First-principles data

cubic SnSi (F-43m) by r2SCAN+rVV10 -> calculated smallest valence-to-conduction band separation at the same k-point 1.09 eV
LiTa5O13 (Pc) by DFT (r2SCAN) -> ρ 8.37 g/cm^3, energy relative to competing phases 17 meV per atom, cohesive energy per atom 7.16 eV atom⁻¹
tetragonal K2PbTi2O6 (I4/mmm) by DFT (r2SCAN) -> high-frequency dielectric constant ε∞ (r2SCAN) 4.39
rhombohedral BaHf(BO3)2 (R-3), (10-14) facet by band alignment in G0W0 (on r2SCAN's bands) (remark: about 0.7 eV less on a face of like energy) -> ionisation energy of the most stable surface (G₀W₀) 8.34 eV, one-shot GW electron affinity at the most stable facet 0.60 eV
fluorite-type PtAl2 (Fm-3m) by DFT (r2SCAN) -> E_form -1.0 eV atom⁻¹ [experiment: formation enthalpy = -252 kJ/mol (quoted from the de Boer and Pretorius compilations)]
trigonal CsSc2S3 (P-3m1), (01-12) facet by DFT-PBEsol -> E_surf 0.4 J/m^2
orthorhombic Sn2Ge2Te2SeS (Pmc21) by optB86b-vdW -> atomic volume 27 Å³ per atom
orthorhombic ScPdSi (Pnma), (210) facet by DFT (r2SCAN) -> vacuum work function 4.3 eV